DFT results

At the DFT (PBEsol) level, Cs₃H₂F (space group P-3m1) shows a formation energy from the elements of -1.0 eV atom⁻¹.
According to r2SCAN meta-GGA, AlBiO₃ (space group C2/m) has an onset of the high-absorption region (α ≥ 10/μm) of 3.732 eV, a reflectance at 589 nm of 16.54 %, a refractive index n (λ = 589 nm) of 2.371, an extinction coefficient κ (λ = 589 nm) of 0.000, a refractive index n (λ = 193 nm) of 2.005 and an extinction coefficient κ (λ = 193 nm) of 1.331.
According to DFT (PBEsol), CdMg₅S₆ (space group P3m1) has a bulk modulus of 59 GPa.
At the HSE06 hybrid DFT level, Al₃PO₇ (space group R3m) shows a volume of 10 Å^3/atom.
At the r2SCAN meta-GGA level, BaSrMg2Ag2 (space group Cmcm) shows a formation energy from the elements of -0.2 eV atom⁻¹.
According to DFT-LDA, In₅AlP₅Sb (space group Pmm2) ([100] axis strained uniaxially by +1%) has a calculated band-gap energy of 0.2 eV.
According to RPA@r2SCAN, TiIrCuIn (space group F-43m) has a formation energy from the elements of -0.4 eV atom⁻¹.
At the r2SCAN meta-GGA level, RaCrS₂ (space group P4/nmm) (moments aligned ferromagnetically) shows a formation energy from the elements of -1.6 eV atom⁻¹.
At the HSE06 hybrid DFT level, FePt₂Pd (space group Pmmm) shows a total magnetic moment per atom of 1.1 μB per atom.
According to HSE06+D3, C₁₀H₈I₂N₂Pt (space group C2/c) (at 1 GPa) has a lattice parameter a of 17.11 Å, a b-axis length of 9.677 Å, a unit-cell edge length c of 7.330 Å, a calculated density of 3.545 g/cm3, a ⟨d_NN⟩ of 1.299 Å and a distance from carbon to the closest atom in its first coordination shell of 1.081 Å.
According to SevenNet-l3i5 (machine-learned potential), In₄MnPd₅ (space group P4/mmm) (remark: not the ground state) has a formation energy from the elements of -0.5 eV atom⁻¹.
At the r2SCAN meta-GGA level, Sr₂ZrPdO₆ (space group P4/mmm) (P4/mmm-ordered, unlike-pair fraction 67%) shows a DOS within ~0.4 eV of E_F of 0.363 states/eV per atom and a ΔE relative to the Fm-3m configuration of 45.07 meV per atom.
At the r2SCAN meta-GGA level, ScIrTiSi2 (space group C2/m) shows a mean Ir-site bond distance (CN = 4) of 2.386 Å.
At the AK13 level, BaSrCa₄P₂Bi₂ (space group I4mm) shows a calculated band-gap energy of 2.5 eV.
At the rev-vdW-DF2 level, MgSnO₂ (space group I4mm) shows a direction-averaged hole mass m_h (harmonic mean) of 0.956 m_0, a G_Hill of 23.16 GPa, a polycrystalline Young's modulus (Hill) of 61.93 GPa, a C11 of 108.3 GPa and a C12 of 99.41 GPa.
According to rVV10, C₁₈H₁₉F₂FeN₆O₃S₂ (space group Cc) (remark: doubtful) has a direction-averaged hole mass m_h (harmonic mean) of 7.481 m_0.
According to DFT (PBEsol), CdNi₅ (space group P-62m) has a calculated density of 9.488 g/cm3, a ⟨d_NN⟩ of 2.472 Å, a lattice parameter a of 4.478 Å, a unit-cell edge length c of 4.090 Å and a mean Cd-site bond distance (CN = 12) of 2.621 Å.
At the DFT (PBEsol) level, Mg2As2O7 (space group P-1) shows an effective mass of electrons of 0.41 m_0.
According to r2SCAN meta-GGA, KNi2Se2 (space group I4/mmm) has a formation energy from the elements of -0.6 eV atom⁻¹.
According to r2SCAN+D3(BJ), ScAlTe3 (space group Cmc21) has a calculated direct gap E_g,dir of 0.969 eV.
At the PET-OMAD-S (machine-learned potential) level, Na₂HCl (space group P4/mmm) (remark: without LO-TO splitting) shows a highest optical phonon frequency at Γ of 444 cm^-1.
According to GW (G0W0@r2SCAN), K₈NaLi₃As₄ (space group Imm2) has a calculated direct gap E_g,dir of 1.094 eV.
At the EAM (force field) level, AlPt₂Cu₅ (space group C2/m) shows a volume of 12 Å^3/atom.
According to HSE06 hybrid DFT, TaIr₂ (space group Fd-3m) has a DOS within ~0.2 eV of E_F of 0.979 states/eV per atom, a G_Hill of 130.0 GPa, a polycrystalline Young's modulus (Hill) of 344.8 GPa, a C11 of 461.6 GPa, a C12 of 264.7 GPa and a C44 of 156.6 GPa.
According to WC, CaFe₇O₁₂ (space group Im-3) (remark: not the ground state) has a DOS within ~0.4 eV of E_F of 0.813 states/eV per atom, a spin polarization near the Fermi level of -80.89 % and a maximum local spin moment of 2.381 Bohr magnetons.
At the r2SCAN meta-GGA level, Ta₃CoPd₂Ge₃ (space group Amm2) shows a calculated density of 12.58 g/cm3, a ⟨d_NN⟩ of 2.482 Å, a lattice parameter a of 3.776 Å, a b-axis length of 11.37 Å, a unit-cell edge length c of 6.347 Å and an average distance from the Ta site to the atoms in its nearest-neighbour shell of 2.989 Å.
According to r2SCAN meta-GGA, CeAuGe (space group P6₃mc) (biaxial ε_∥ = -1.6%, (11-20) plane) has a spin polarization near the Fermi level of 96.59 % and a maximum local spin moment of 0.752 Bohr magnetons. Experimentally, unstrained CeAuGe (P63mc) has an ordered moment of 1.1 μB (for Ce, neutron powder diffraction).
At the DFT-LDA level, Ti₃CrCN (space group Amm2) (120° spiral magnetic order) shows a DOS within ~0.4 eV of E_F of 0.600 states/eV per atom, a maximum local spin moment of 0.240 Bohr magnetons and an E − E(FM start) of -1.202 meV per Cr atom.
At the SevenNet-l3i5 (machine-learned potential) level, scheelite LuNbO4 (space group I41/a) (+2.4% biaxial strain in the (001) plane) shows a volume of 13 Å^3/atom.
According to r2SCAN meta-GGA, Mn₅Pt (space group Pmmm) has a calculated density of 11.45 g/cm3, a ⟨d_NN⟩ of 2.306 Å, a lattice parameter a of 2.532 Å, a b-axis length of 3.923 Å, a unit-cell edge length c of 6.857 Å and a mean Pt-site bond distance (CN = 14) of 2.641 Å.
According to r2SCAN meta-GGA, Sc₂CoAl (space group P4/mmm) (in the unit cell of Sc₂CoIn) has a total magnetic moment per atom of 0.2 μB per atom.
At the v2-sregTM level, FeCo2PtNi4 (space group Pmmm) shows a DOS within ~0.2 eV of E_F of 0.767 states/eV per atom, a spin polarization near the Fermi level of -59.13 % and a maximum local spin moment of 2.818 Bohr magnetons.